Calculated properties

We ran r2SCAN+rVV10, averaged at 300 K on CsAgTe (P6_3/mmc) and found that its mean hole mass is 0.39 mₑ.
We ran r2SCAN+rVV10, averaged at 300 K on CaIr2P2 (P3221) and found that its mean hole mass is 0.90 mₑ.
When LiSrGaN2 (P2/m) is calculated with r2SCAN+rVV10, averaged at 300 K, the mean hole mass is 1.11 mₑ.
When CsAg3Se2 (C2/m) is calculated with r2SCAN+rVV10, averaged at 300 K, the mean hole mass is 0.68 mₑ.
When lead cyanamide (C2/m) is calculated with r2SCAN+rVV10, averaged at 300 K, the mean hole mass is 0.76 mₑ.
We ran r2SCAN, averaged at 300 K on tetragonal thallium monoselenide and found that its mean hole mass is 0.52 mₑ. As measured, it has a hole mass of 0.6 m_e (conductivity and Hall effect).
We ran r2SCAN, averaged at 300 K on Ba2Pb(BO3)2 (C2/m) and found that its mean hole mass is 1.26 mₑ.
When silicon mononitride (Pbca) is calculated with r2SCAN, averaged at 300 K, the mean hole mass is 0.50 mₑ.
We ran r2SCAN+rVV10, averaged at 300 K on barium triselenide (P-42_1m) and found that its mean hole mass is 2.02 mₑ.
When CaSnTeO6 (P312) is calculated with r2SCAN, averaged at 300 K, the mean hole mass is 5.47 mₑ.
We ran r2SCAN, averaged at 300 K on PbLuCuS3 (Cmcm) and found that its mean hole mass is 1.795 mₑ.
We ran r2SCAN+rVV10, averaged at 300 K on Ba2MnCd3Sb4 (P3m1) and found that its mean hole mass is 0.28 mₑ.